First-principles data

- CdInTeSe (No. 123), +1.5% uniaxial deformation along [110]: PBE+rVV10L electronic DOS in a window of about ±0.2 eV centered on the Fermi energy 0.223 states/eV per atom, avg. Fermi velocity vF 11.46 10⁵ m/s
- In2Ga2NAs3 (No. 160): r2SCAN electronic DOS in a window of about ±0.2 eV centered on the Fermi energy 0.076 states/eV per atom
- B2 AlRu (Pm-3m): PBEsol electronic DOS in a window of about ±0.2 eV centered on the Fermi energy 0.785 states/eV per atom, avg. Fermi velocity vF 5.629 10⁵ m/s, isotropic shear modulus μ (Hill approximation) 114.2 GPa, modulus of elasticity (Hill average) 292.1 GPa, C11 336.1 GPa, C12 161.7 GPa [experiment: shear modulus = 106 GPa (polycrystal, experimental column of Table 8), Young's modulus = 267 GPa (B2)]
- Na2CdSi (No. 216): PBE+SOC (remark: doubtful) electronic DOS in a window of about ±0.2 eV centered on the Fermi energy 0.062 states/eV per atom
- η2-AlCu (C2/m): r2SCAN electronic DOS in a window of about ±0.2 eV centered on the Fermi energy 0.192 states/eV per atom
- Ta2VC2Si (No. 107), cell parameters taken from Ta2NbC2Si: PBE electronic DOS in a window of about ±0.2 eV centered on the Fermi energy 0.378 states/eV per atom
- LiAgFeTe2 (No. 12), under 3 GPa: PBEsol (remark: not the ground state) electronic DOS in a window of about ±0.2 eV centered on the Fermi energy 0.920 states/eV per atom, near-EF spin polarization -67.25 %, maximum site-projected spin moment 2.789 μ_B
- AgCu2Sn (No. 6), +3.6% strain along the [001] axis, no transverse cell relaxation: r2SCAN electronic DOS in a window of about ±0.2 eV centered on the Fermi energy 0.230 states/eV per atom, σ (uniaxial, tension positive) 3.579 GPa